Calculated properties

We ran DFT (PBEsol) on the (100) surface of IrGa3 in P42/mnm (13.0 Å film) and found that its work function is 4.79 eV.
When an AlB2-type LuB2(11-20) slab in P6/mmm (6.4 Å thick film) is calculated with r2SCAN meta-GGA, the work function is 3.58 eV.
When a (110)-oriented slab of Li (ca. 10 Å thick, outermost lithium exchanged for silver) is calculated with DFT (PBEsol), the work function is 3.99 eV.
When a (001)-oriented slab of TiSi (ca. 10 Å thick, outermost silicon exchanged for platinum) is calculated with DFT (PBEsol) (remark: doubtful), the work function is 4.48 eV.
We ran DFT (PBE) on a (100) film of PtGe2 (about 12 Å thick, with Cu for the outermost Ge) and found that its work function is 4.23 eV.
When a TaNbRu2(110) slab in P4/mmm (6.4 Å thick film) is calculated with r2SCAN meta-GGA, the work function is 4.62 eV.
We ran RPBE on a (111)-oriented slab of Fe3Ga (ca. 8 Å thick, outermost iron exchanged for platinum) and found that its work function is 4.66 eV.
When an AgAl3(010) slab in C2/m (7.4 Å thick film) is calculated with PBE+D3(BJ), the work function is 4.22 eV.
We ran DFT (PBE) on the (100) surface of MgZnO2 in Cmmm (3.9 Å film) and found that its work function is 5.49 eV.
We ran DFT (PBE) on the (110) surface of rock-salt LuS in Fm-3m (7.5 Å film) and found that its work function is 2.69 eV.
We ran DFT (PBE) on the (0001) surface of C40 NbSi2 in P6222 (10.9 Å film) and found that its work function is 4.15 eV. Experiment gives NbSi2 (P6222) a work function of 4.2 eV.
We ran DFT (PBEsol) on a LaB6(111) slab in Pm-3m (11.9 Å thick film) and found that its work function is 4.05 eV. Experimentally, it has a work function of 2.9 eV (single crystal, (111) face, thermionic and retarding methods).
When a marcasite-type RuAs2(100) slab (5.4 Å thick film) is calculated with DFT (PBEsol), the work function is 4.76 eV.
We ran DFT (PBE) on the (11-20) surface of HfWN2 in P-6m2 (4.4 Å film) and found that its work function is 4.02 eV.
We ran rev-vdW-DF2 on an isolated sheet of CdI2-type FeBr2 (4-layer slab) and found that its work function is 5.42 eV.
When cadmium on the antimony site (5-fold site) in a sheet of Sb2S3 (dopant: Cd, 25%) is calculated with DFT (PBE) (remark: doubtful), the work function is 5.22 eV.
When a sheet of Zn2PBr in R3m (4 layers) is calculated with PBE+D3(BJ) (remark: doubtful), the work function is 4.13 eV.
When chlorine on the sulfur site in a sheet of HfSnS2Se2 (dopant: Cl, 12.5%) is calculated with DFT-LDA (remark: doubtful), the work function is 5.76 eV.
When a Pt2Ni3(100) slab in C2/m (7.5 Å thick film) is calculated with DFT (PBE), the work function is 5.24 eV.
We ran DFT (PBE) on a pyrite-type AuSb2(001) slab (10.2 Å thick film) and found that its work function is 4.28 eV.
We ran DFT (PBEsol) on a KMnFeAs2(110) slab in Cmme (9.7 Å thick film) and found that its work function is 3.68 eV.
We ran DFT-LDA on phosphorus on the selenium site in a sheet of FeSe (dopant: P, 5.56%) (remark: doubtful) and found that its work function is 4.60 eV.
We ran DFT-LDA on a (0001)-oriented slab of HfTi3 (ca. 9 Å thick, outermost hafnium exchanged for indium) (remark: doubtful) and found that its work function is 4.51 eV.
When the (0001) surface of TiW2 in P-3m1 (11.0 Å film) is calculated with DFT-LDA, the work function is 3.83 eV.
We ran DFT (PBE) on the (111) surface of Pd in Fm-3m (4.5 Å film) and found that its work function is 5.13 eV. In the lab, it shows a work function of 5.55 eV ((111) face).
We ran DFT (PBEsol) on a rutile VO2(100) slab in P42/mnm (11.4 Å thick film) and found that its work function is 5.76 eV. Experimentally, VO2 (P21/c) has a work function of 4.81 eV.
When a rhombohedral Sb(11-20) slab (4.4 Å thick film) is calculated with revPBE+D3(BJ) (remark: doubtful: the k-mesh, or the interpolation on it, may be too coarse), the work function is 4.05 eV. As measured, Sb (A7, R-3m) has a work function of 4.56 eV (photoelectric).
When the (0001) surface of Ti2O3 in R-3c (4.6 Å film) is calculated with DFT (PBE), the work function is 3.22 eV. As measured, Ti2O3 (R-3c) has a work function of 3.9 eV (single crystal, (10-12) face, UHV cleaved).
We ran DFT (PBE) on a neutral S-on-Se antisite in a sheet of TiSSe (36-atom cell) and found that its work function is 5.47 eV.
We ran DFT-LDA on a (0001)-oriented slab of VSi2 (ca. 10 Å thick, outermost vanadium exchanged for niobium) (remark: doubtful) and found that its work function is 4.02 eV.
When a L12 Cu3Au(111) slab in Pm-3m (4.3 Å thick film) is calculated with DFT (PBEsol) (remark: doubtful: the k-mesh, or the interpolation on it, may be too coarse), the work function is 5.05 eV.
We ran DFT (PBEsol) on an isolated sheet of SbTaSe4 and found that its work function is 5.39 eV.